Task: estimate the r²SCAN result for C2 Mo1 Y1 in Pnma.
Answer: average volume per atom 13.0 Å³/atom

Q: What does GGA-PBE give for Cs2ZrTe3 in Cmcm?
A: The average volume per atom is 46.8 Å³/atom.

Task: estimate the r²SCAN result for silicon dioxide in P61.
Answer: average volume per atom 16.5 Å³/atom
As measured, SiO2 (P3221) has a volume of 12.54 Å³/atom (diffraction).

Q: What does r²SCAN+U give for Fe3 La4 O12 in P-1?
A: The average volume per atom is 12.6 Å³/atom.

Q: What does r²SCAN give for Hg3 I4 Te1 in R3c?
A: The average volume per atom is 45.0 Å³/atom.

Task: estimate the r²SCAN+U result for Cr1 Mn1 O6 Sr2 in I4/mmm.
Answer: average volume per atom 11.1 Å³/atom

Q: What does r²SCAN+rVV10 give for Ca1 K2 S5 Sc2 in P21/m?
A: The average volume per atom is 22.9 Å³/atom.

Q: What does r²SCAN give for Au3 La1 Sb2 in P4/nmm?
A: The average volume per atom is 23.5 Å³/atom.

Task: estimate the r²SCAN result for silver perrhenate in C2/m.
Answer: average volume per atom 15.6 Å³/atom
Measurements on AgReO4 (I41/a) find a volume of 14.18 Å³/atom (297 K, diffraction).

Task: estimate the r²SCAN+rVV10 result for Al2 C1 O4 Sc2 in R3m.
Answer: average volume per atom 10.9 Å³/atom

Q: What does r²SCAN give for beryllium tungstate in P21/c?
A: The average volume per atom is 16.0 Å³/atom.

Task: estimate the r²SCAN result for Fe1 H8 Th1 in Amm2.
Answer: average volume per atom 7.1 Å³/atom

Q: What does r²SCAN give for sodium fluoroborate in I-4?
A: The average volume per atom is 21.7 Å³/atom.
In experiments on NaBF4 (Cmcm), the volume is 12.11 Å³/atom (diffraction).

Q: What does r²SCAN give for Ca3 Ir2 Si4 Zn2 in Immm?
A: The average volume per atom is 18.8 Å³/atom.

Task: estimate the r²SCAN+U result for NaBiV2O6 in I4mm.
Answer: average volume per atom 12.8 Å³/atom

Q: What does r²SCAN give for Ca2 Cl3 Cu1 K1 O2 in Amm2?
A: The average volume per atom is 19.3 Å³/atom.

Q: What does r²SCAN give for N1 Pb1 Sm3 in Pm-3m?
A: The average volume per atom is 24.1 Å³/atom.

Task: estimate the r²SCAN+U result for F5 Li2 Ni1 in P2/m.
Answer: average volume per atom 10.5 Å³/atom

Task: estimate the r²SCAN+rVV10 result for LaAg2BiTe4 in P2/m.
Answer: average volume per atom 30.1 Å³/atom

Task: estimate the r²SCAN+rVV10 result for Bi1 Mn2 N1 U1 in P21/m.
Answer: average volume per atom 18.8 Å³/atom

Q: What does r²SCAN+U give for F12 Li5 Mn3 in P1?
A: The average volume per atom is 10.7 Å³/atom.

Q: What does r²SCAN give for ordered PdTe0.5Se1.5 in P1?
A: The average volume per atom is 24.6 Å³/atom.

Q: What does r²SCAN give for α-pentatantalum trisilicide?
A: The average volume per atom is 15.8 Å³/atom.
When it is measured, the volume is 15.76 Å³/atom (diffraction).

Task: estimate the r²SCAN result for Be5 Rh3 Si1 in Amm2.
Answer: average volume per atom 10.5 Å³/atom